Computed values

We ran DFT (PBE) on ordered Mg0.5Zn0.5Te in P3m1, #156 and found that its ρ is 4.472 g/cm³, its average distance from each atom to its closest neighbor is 2.716 Å, its a is 4.474 Å, its unit cell dimension c is 7.388 Å and its Te-site bond length averaged over the 4 nearest neighbours is 2.751 Å.

We ran r2SCAN+D3(BJ) on Pt3SSe7Ti in Pm, #6 (under uniaxial strain of +1.6% in the [010] direction) and found that its longest Ti bond length in the first coordination shell is 2.722 Å and its average strain perpendicular to the loading direction is -0.672 %.

When Nb3Sb in Pm-3n (-1.2% biaxial strain in the (001) plane) is calculated with DFT-LDA (remark: without LO-TO splitting), the highest-frequency Γ mode without LO–TO splitting is 260 cm⁻¹. As measured, unstrained Nb3Sb (Pm-3n) has a highest zone-centre phonon of 257 cm⁻¹ (single crystal, 283 K, Raman scattering).

When SSeSn4Te2 in Pm, #6 (biaxial ε∥ = +1.6%, (001) plane) is calculated with r2SCAN meta-GGA, the a is 6.602 Å, the cell parameter along the b axis is 4.259 Å, the unit cell dimension c is 8.796 Å, the ρ is 5.647 g/cm³, the average distance from each atom to its closest neighbor is 2.779 Å and the shortest Te–neighbor distance in the first coordination shell is 2.976 Å.

We ran DFT (PBEsol) on CoO6Sr2Te in I4/m, #87 and found that its V/N is 12 A^3/atom.

When Al2C3Ti5 MAX phase (under uniaxial strain of +0.5% in the [0001] direction) is calculated with DFT (PBE), the average strain perpendicular to the loading direction is -0.079 %.

We ran WC on LiPd2Sn2 in P4/nmm, #129 (remark: doubtful) and found that its electronic DOS in a window of about ±0.2 eV centered on the Fermi energy is 0.389 states/eV per atom.

When CuKS3Th in Cmcm, #63 is calculated with DFT (PBEsol), the V/N is 24 A^3/atom.

We ran DFT (PBE) on ordered AlP0.5As0.5 in R3m, #160 and found that its bulk modulus is 75 GPa.

We ran DFT-LDA on Al3AsNP in P3m1, #156 and found that its V/N is 17 A^3/atom.

When an isolated sheet of Ga2SSe3Tl2 is calculated with DFT (PBE), the heat of formation is -0.4 eV/atom.

When orthorhombic LaLuO3 is calculated with DFT (PBEsol), the direction-averaged hole mass mh (harmonic mean) is 1.097 m₀.

We ran DFT-LDA on anatase-type O2Zr (biaxial ε∥ = -2%, (110) plane) and found that its theoretical smallest direct gap is 3.951 eV. As measured, unstrained O2Zr (monoclinic, P21/c) has a smallest direct gap of 5.3 eV (electron energy loss spectroscopy).

When F2Ni2O in P4_2/nmc, #137 is calculated with r2SCAN meta-GGA, the total magnetic moment per atom is 0.0 Bohr magnetons per atom.

We ran PBE+U on Cr2NiO10P2 in P2_1/c, #14 and found that its a is 6.355 Å, its cell parameter along the b axis is 7.506 Å, its unit cell dimension c is 7.143 Å and its β (conventional cell) is 90.10 °.

When c-BN is calculated with LDA (VWN), the theoretical smallest direct gap is 8.708 eV. As measured, BN (hexagonal (layered), P63/mmc) has a smallest direct gap of 6.42 eV (film, 300 K, photocurrent excitation spectroscopy).